## HgTe (P3<sub>2</sub>21)
DFT (PBEsol) results
remark: doubtful
reciprocal of the direction-averaged inverse hole effective mass: 2.706 m0
measured: HgTe (F-43m): hole mass = 0.5 m_e (density-of-states)

## Nb<sub>2</sub>ZrN<sub>3</sub> (C2/m)
r2SCAN meta-GGA results
heat of formation: -1.5 eV per atom

## FeCl<sub>2</sub> (C2/m), uniaxial [010] strain of +0.5%
DFT (PBEsol) results
remark: not the ground state
highest spin moment of any atom: 3.364 μB
measured: unstrained FeCl2 (hexagonal, R-3m): ordered moment = 4.4 μB (for Fe, neutron diffraction)

## PbCdSTe (R3m), same cell size and shape as CdSnSTe
HSE06 hybrid DFT results
calculated lowest direct band-gap energy E<sub>dir</sub>: 1.484 eV

## Al5CuMoW (P4/mmm), -1.6% biaxial strain in the (001) plane
EAM (force field) results
volume: 16 Å³ per atom

## NiPdGeSi (Pmn2<sub>1</sub>), ε<sub>biax</sub> = -2% in the (001) plane
DFT (PBE) results
electronic density of states near the Fermi level (within about 0.2 eV): 0.286 states/eV per atom

## ordered W<sub>0.5</sub>Mo<sub>0.5</sub>Al<sub>5</sub> (P312)
PET-OMat-S (machine-learned potential) results
wavenumber of the lowest-lying optical phonon at the Brillouin zone centre (negative if imaginary): 132.5 cm-1

## K2NiF4-type Ca<sub>2</sub>SiO<sub>4</sub>, ε<sub>biax</sub> = +2% in the (110) plane
r2SCAN meta-GGA results
remark: doubtful
reciprocal of the direction-averaged inverse hole effective mass: 1.091 m0

## LiNbO3-type TaLiO<sub>3</sub>, ε<sub>biax</sub> = +3.6% in the (0001) plane
DFT (PBE) results
remark: doubtful
CBM effective mass: 1.03 m0

## MgZn4O5 (I-4)
DFT (PBEsol) results
heat of formation: -1.7 eV per atom

## gamma-TiAl (P4/mmm)
PET-OMAD-S (machine-learned potential) results
wavenumber of the lowest-lying optical phonon at the Brillouin zone centre (negative if imaginary): 267.5 cm-1

## Zr<sub>2</sub>CoNaF<sub>11</sub> (C2/m), uniaxial [010] strain of -1%
PET-OMat-S (machine-learned potential) results
volume: 15 Å³ per atom
measured: unstrained Zr2CoNaF11 (C2/m): volume = 13.98 Å³/atom (293 K, diffraction)

## Ga4TeSe2S (P3m1)
DFT-LDA results
remark: doubtful: it includes the strain energy of another functional's geometry
heat of formation: -0.5 eV per atom

## Ir<sub>2</sub>ThSi<sub>2</sub> (P4/nmm), (001) in-plane biaxial strain of +3%, no out-of-plane cell relaxation
r2SCAN meta-GGA results
mean nearest-neighbour (NN) spacing: 2.621 angstrom
minimum first-shell coordination distance d<sub>min</sub> of Si: 2.454 angstrom
distance from silicon to the furthest atom in its first coordination sphere: 2.507 angstrom

## ordered Hf<sub>0.25</sub>Zr<sub>0.5</sub>Ti<sub>0.25</sub>S<sub>2</sub> (Pmm2)
SCAN results
highest spin moment of any atom: 0.134 μB

## ordered BaZr<sub>0.5</sub>Ti<sub>0.5</sub>O<sub>3</sub> (P4mm)
B3LYP results
calculated E<sub>gap</sub>: 4.3 eV
measured: BaZr0.5Ti0.5O3 (alloy, Pm-3m): band gap = 3.3 eV (diffuse reflectance)

## GaP (R-3m)
RPBE+D3 results
heat of formation: -0.3 eV per atom
measured: GaP (sphalerite, F-43m): formation enthalpy = -24.8 kcal/mol (298 K, from cell with red phosphorus, emf)

## Sr<sub>2</sub>SiN<sub>2</sub>Cl<sub>2</sub> (C2/m)
DFT (PBE) results
heat of formation: -1.4 eV per atom

## InLaN<sub>2</sub> (P4/mmm)
TPSS results
electronic density of states near the Fermi level (within about 0.2 eV): 0.304 states/eV per atom
Fermi-surface average of v<sub>F</sub>: 2.841 10⁵ m/s

## ZnPbSSe (Amm2)
rev-vdW-DF2 results
volume: 23 Å³ per atom

## HgAgAsS<sub>3</sub> (Cc)
r²SCAN+D3(BJ) results
CBM effective mass: 0.63 m0

## cubic PbCsBr<sub>3</sub> (Pm-3m)
r²SCAN+D3(BJ) results
volume: 41 Å³ per atom
measured: volume = 40.45 Å³/atom (diffraction)

## tetragonal Fe<sub>2</sub>BaAs<sub>2</sub> (I4/mmm)
DFT (PBE) results
remark: doubtful
volume: 20 Å³ per atom
measured: volume = 20.43 Å³/atom (293 K, diffraction)

## La<sub>2</sub>O<sub>3</sub> (P-3m1), ε<sub>biax</sub> = +1.2% in the (10-10) plane
r²SCAN+D4 results
calculated E<sub>gap</sub>: 4.2 eV
measured: unstrained La2O3 (P-3m1): band gap = 5.5 eV

## IrHfSi (P-62m)
revTPSS results
remark: doubtful: it includes the strain energy of another functional's geometry
heat of formation: -1.1 eV per atom

## MoCaS<sub>2</sub>Cl (I-4m2), uniaxial [100] strain of -1.5%
DFT-LDA results
remark: doubtful
strain energy per atom: 1.261 meV per atom

## ordered In<sub>0.75</sub>Ga<sub>0.25</sub>Se<sub>0.75</sub>S<sub>0.25</sub>, atomically thin sheet
DFT (PBEsol) results
CBM effective mass: 0.21 m0

## LiAg2Sn (P42/mmc)
DFT (PBEsol) results
volume: 18 Å³ per atom
measured: LiAg2Sn (Fm-3m): volume = 17.90 Å³/atom (293 K, diffraction)

## ordered In<sub>0.75</sub>Ga<sub>0.25</sub>Se<sub>0.5</sub>S<sub>0.5</sub> (P3m1), (0001) in-plane biaxial strain of +3%, no out-of-plane cell relaxation
PBE+D3(BJ) results
strain energy per atom: 13.19 meV per atom
average in-plane normal stress (+ tensile, − compressive): 2.539 GPa

## B2 AlCo
DFT (PBEsol) results
D<sub>calc</sub>: 6.295 g/cc
mean nearest-neighbour (NN) spacing: 2.451 angstrom
unit-cell parameter a: 2.830 angstrom
avg. NN distance at the Co site (8 neighbors): 2.451 angstrom
measured: density = 6.14 g/cm³ (B2, from lattice parameters), a = 2.86 Å

## NiCo<sub>3</sub>Si<sub>4</sub> (R3)
PET-OMat-S (machine-learned potential) results
heat of formation: -0.6 eV per atom

## tetragonal CsO2 (I4/mmm), +1% biaxial strain in the (001) plane
DFT (PBEsol) results
wavenumber of the lowest-lying optical phonon at the Brillouin zone centre (negative if imaginary): 118.1 cm-1